DFT results

Y2VBiO8 in I-4m2; PET-OMAD-S (machine-learned potential); lowest optical phonon at the zone centre (negative if imaginary): 44.14 cm⁻¹
TiCo2Sn in Fm-3m, on the lattice of HfCo2Sn; PBEsol+SOC; net moment: 0.50 μB per atom [experimental value: unstrained TiCo2Sn (Fm-3m): saturation moment per atom = 0.49 μB]
Sm2Rh6BC in Fm-3m, cubic; PBEsol; energy of formation: -0.45 eV per atom
Ag2SiS3 in Cmc21, orthorhombic; PET-OMat-S (machine-learned potential); lowest optical phonon at the zone centre (negative if imaginary): 31.68 cm⁻¹
ordered Mg0.25Zn0.75GeO3 in C2, monoclinic; GW (G0W0@r2SCAN); calculated band gap: 4.71 eV
LuCo2Ge2 in I4/mmm, +3% uniaxial strain along [001]; PBEsol; volume: 15.0 Å³ per atom
Ba3Sr3Se2Te4 in C2, monoclinic; r2SCAN; mean electronic relative permittivity: 5.143; long-wavelength refractive index (mean over directions): 2.268
MgGeO3 (magnesium metagermanate) in C2/m, monoclinic; rigid-ion Morse (force field); volume: 11.1 Å³ per atom [experimental value: MgGeO3 (C2/c): volume = 10.88 Å³/atom (293 K, diffraction)]
ordered Ba0.5Sr0.5Si2 in Immm, orthorhombic; PBEsol; bulk modulus: 54 GPa
La2TeS in R-3m; r2SCAN+rVV10+SOC; density of states within about 0.2 eV of the Fermi level: 0.347 states/eV per atom; mean Fermi velocity: 3.779 10⁵ m/s
BaCdOSe in P63mc, hexagonal; PBEsol; energy of formation: -1.70 eV per atom
BiSbTe3 in P2/m, at 1 GPa; HSE06+D3(BJ); volume: 30.7 Å³ per atom